Simulation summary

rhombohedral NbP₆O₁₂ (R3̄, rhombohedral), biaxial ε_∥ = -1.2%, (0001) plane | r2SCAN+D3(BJ) | electronic DOS in a window of about ±0.4 eV centered on the Fermi energy 0.269 states/eV per atom | strain energy 1.045 meV atom⁻¹ | mean in-plane stress σ_∥ (positive = tensile) -0.576 GPa
tetragonal Au (I4/mmm, tetragonal) | PBEsol | elastic stiffness c44 43.85 GPa
CrV2WN4 (P-6m2), P-6m2 order with 18% unlike pairs | SCAN | electronic DOS in a window of about ±0.4 eV centered on the Fermi energy 0.516 states/eV per atom
tetragonal YCuZnGa₂ intermetallic (I4mm, tetragonal) | OFR2 (remark: doubtful: it includes the strain energy of another functional's geometry) | heat of formation -0.46 eV/atom
rhombohedral Ga₂SeS (R3m, rhombohedral), biaxial ε_∥ = -1%, (0001) plane | HSE06@PBE | calculated lowest direct bandgap 2.352 eV
rhombohedral IrO₃ (iridium oxide) (R3̄c, rhombohedral), biaxial ε_∥ = +2%, (112̄0) plane | MACE-MPA-0 (machine-learned potential) | volume 11.7 Å³/atom
CsHgN3O6 (R3), -4.5% biaxial strain in the (0001) plane | HSE06 (remark: doubtful: two programs disagree under PBEsol) | electron effective mass 0.46 m_e
Ni3AuCu2 (P6/mmm) | r²SCAN | electronic DOS in a window of about ±0.2 eV centered on the Fermi energy 0.844 states/eV per atom | spin polarization near the Fermi level -62.67 % | max. atomic spin moment m_s 0.480 μB
trigonal Fr₂KI₃ (francium potassium iodide) (P3̄m1, trigonal), P3̄m1 ordered phase, 17% dissimilar pairs | CAM-B3LYP (remark: doubtful: it includes the strain energy of another functional's geometry) | relative energy taking the P3̄m1 atomic ordering with 33% unlike-species pairs as zero 0.106 meV atom⁻¹
monoclinic Ta₅Au intermetallic (C2/m, monoclinic) | PBEsol (remark: without LO-TO splitting) | highest phonon wavenumber at q = 0 (without LO–TO splitting) 181 1/cm
B2 TiRu (Pm-3m), +1.5% uniaxial strain along [111] | r²SCAN | volume 14.5 Å³/atom [experiment: unstrained TiRu (Pm-3m): volume 14.47 Å³/atom (diffraction)]
MgAl2O4 (R3m), -2.4% uniaxial strain along [11-20] | LDA | calculated lowest direct bandgap 4.634 eV
trigonal Co₃Al₂Si (cobalt aluminum silicide) (P3̄m1, trigonal) | PBEsol | D_calc 6.556 g/cm3 | mean nearest-neighbour distance 2.401 Å | lattice parameter a 3.951 Å | cell length c 4.851 Å | average distance from the Al site to its 14 nearest neighbors 2.583 Å
monoclinic W₄Ge₃Si₅ (Cm, monoclinic) | AM05 | electronic DOS in a window of about ±0.4 eV centered on the Fermi energy 0.172 states/eV per atom
monoclinic C₂H₆Zn (P2₁/c, monoclinic) | mBJ | calculated lowest direct bandgap 5.955 eV
trigonal Sr₂SH₂ (P3̄m1, trigonal) | vdW-DF-cx | calculated band gap E_g 1.93 eV
orthorhombic CuFeCoSnGe (Pmma, orthorhombic), parallel (FM) spin order | LDA | max. atomic spin moment m_s 0.467 μB
monoclinic NbSn₂Se₆ (niobium tin selenide) (C2/m, monoclinic), at 2 gigapascals | LAK | electronic DOS in a window of about ±0.2 eV centered on the Fermi energy 0.190 states/eV per atom
trigonal HfNbS₃Te (P3m1, trigonal), +1.5% [11̄00] uniaxial strain | rev-vdW-DF2 | volume 22.2 Å³/atom
orthorhombic CrIr₂ intermetallic (Cmcm, orthorhombic) | SevenNet-0 (machine-learned potential) | volume 13.7 Å³/atom
hexagonal Mn₃N (manganese nitride) (P6₃22, hexagonal), biaxial ε_∥ = +0.8%, (101̄0) plane | HSE06 | max. atomic spin moment m_s 3.475 μB
monoclinic C₄H₁₀N₂S₄ (P2₁/c, monoclinic), +4.5% shear deformation between [010] and [001] | DD-RSH-CAM | calculated lowest direct bandgap 2.794 eV
tetragonal VGeO₄ (I4̄, tetragonal) | LDA | magnetic moment per atom 0.17 μ_B/atom
tetragonal Cs₂TeO₂F₄ (I4/mmm, tetragonal) | SevenNet-l3i5 (machine-learned potential) | Voigt-Reuss-Hill Poisson ratio ν_VRH 0.336 | longitudinal sound velocity v_l (polycrystalline) 2.248 km/s | polycrystalline shear wave velocity 1.117 km/s | Debye temperature derived from elastic moduli 131.3 K